First-principles data

Sr2NbRuO6 (I4/m)
functional: DFT (PBEsol)
computed energy gap: 0.00 eV

Al2PAs (P-4m2)
functional: r²SCAN+D3(BJ)
computed energy gap: 1.58 eV

Tl2MoO6 (thallium molybdenum oxide) (P-31m)
functional: WC
computed energy gap: 1.00 eV

BST50 (Pm)
functional: GW (G0W0@PBE)
computed energy gap: 3.82 eV
measured: Ba0.5Sr0.5TiO3 (alloy, Pm-3m): optical gap 3.05 eV (film, spin-coated at 5500 rpm on Si(100), annealed 850 C, reflectance Tauc plot)

LiBr (P63mc), on the lattice of LiCl
functional: PBE0@PBE
computed energy gap: 7.43 eV
measured: unstrained LiBr (Fm-3m): band gap 7.9 eV

wurtzite aluminum antimonide (P6_3mc), -2.4% biaxial strain in the (0001) plane
functional: GW (G0W0@LDA)
computed energy gap: 1.28 eV
measured: unstrained AlSb (zincblende, F-43m): band gap 1.58 eV (300 K)

AlGaSe3 (aluminum gallium selenide) (R32)
functional: HSE06@PBE
remark: doubtful: the step to a band edge, which was taken from another method's bands, may not hold here
computed energy gap: 0.82 eV

magnesium germanium nitride (R-3m)
functional: PBE+D2
computed energy gap: 2.26 eV
measured: MgGeN2 (Pna21): band gap 4.28 eV (film, optical transmittance)

Zn2Ga3AlO8 (zinc gallium aluminum oxide) (R-3m)
functional: PBE0@PBE
computed energy gap: 5.39 eV

alpha-boron (R-3m), +3% uniaxial strain along [1-100]
functional: DFT (PBEsol)
computed energy gap: 1.40 eV
measured: unstrained B (phase not stated): band gap 1.5 eV (approximate)

Ca3Zn6As3BiP2 (P31m), -1.6% uniaxial strain along [11-20]
functional: DFT (PBEsol)
computed energy gap: 0.41 eV

GeSi3O8 (Pmmm), at 15 GPa
functional: GW (G0W0@PBEsol)
computed energy gap: 7.51 eV

Al4PAs3 (Amm2), +2.25% biaxial strain in the (001) plane
functional: DFT-LDA
computed energy gap: 1.25 eV

KLaRu2O6 (potassium lanthanum ruthenium oxide) (Amm2)
functional: r²SCAN+rVV10
remark: doubtful: so small a gap may close between the k-points
computed energy gap: 0.03 eV

Hf2CoNi2Si4 (hafnium cobalt nickel silicide) (Imm2), at 12 GPa
functional: revPBE
computed energy gap: 0.00 eV

LiGaAsCl (I2_12_12_1), +2% biaxial strain in the (010) plane, other dimensions held
functional: HSE06@PBE
computed energy gap: 1.96 eV

Ti2GeSi3 (P2/c), -2% biaxial strain in the (001) plane
functional: DFT (PBEsol)
computed energy gap: 0.00 eV

Ti2S (titanium sulfide) (P-3m1)
functional: DFT (PBEsol)
computed energy gap: 0.00 eV
measured: Ti2S (Pnnm): band gap 0 eV (metallic, no gap)

Zr4SeTe7 (P3m1)
functional: DFT-LDA
computed energy gap: 0.00 eV

CaMg2Bi2 intermetallic (P-3m1), -1.5% uniaxial strain along [0001]
functional: DFT (r2SCAN)
computed energy gap: 0.98 eV

WMo2Al intermetallic (Ama2)
functional: DFT-LDA
computed energy gap: 0.00 eV

Sn3S4Se2 (Cm)
functional: LDA (VWN)
computed energy gap: 0.73 eV

In3O4I (P4/mmm)
functional: DFT (PBE)
computed energy gap: 0.00 eV

InPS2Te2 (C2), -2% biaxial strain in the (001) plane
functional: GW (G0W0@PBE)
computed energy gap: 0.82 eV